First-principles data

Al2NP [P-4m2] / revPBE (remark: without LO-TO splitting) / highest zone-center phonon frequency 503 cm-1
orthorhombic CdPdMgCa$_2$ [Imm2, no. 44] / PET-OMat-S (machine-learned potential) (remark: without LO-TO splitting) / highest zone-center phonon frequency 243 cm-1
trigonal HgCdSSe [P3m1, no. 156], uniaxial [0001] strain of +0.8% / PBEsol (remark: without LO-TO splitting) / highest zone-center phonon frequency 254 cm-1
zinc-blende AlAs [F-43m] / PBE+D3(BJ) (remark: without LO-TO splitting) / highest zone-center phonon frequency 360 cm-1; vs experiment: highest zone-centre phonon 363 cm⁻¹ (zinc blende, Raman)
monoclinic GaIn$_2$Sc$_2$N$_5$ [Cm, no. 8] / PET-OMat-S+D3(BJ) (machine-learned potential) (remark: without LO-TO splitting) / highest zone-center phonon frequency 593 cm-1
Co6PtNi [P-6m2] / PET-OMat-S (machine-learned potential) (remark: without LO-TO splitting) / highest zone-center phonon frequency 269 cm-1
rhombohedral RuPbP$_2$ [R3m, no. 160] / PET-OMat-S (machine-learned potential) (remark: without LO-TO splitting) / highest zone-center phonon frequency 367 cm-1
wurtzite AlN [P63mc] / rSCAN (remark: without LO-TO splitting) / highest zone-center phonon frequency 747 cm-1; vs experiment: AlN (F-43m): highest zone-centre phonon 646 cm⁻¹ (film, infrared spectroscopic ellipsometry)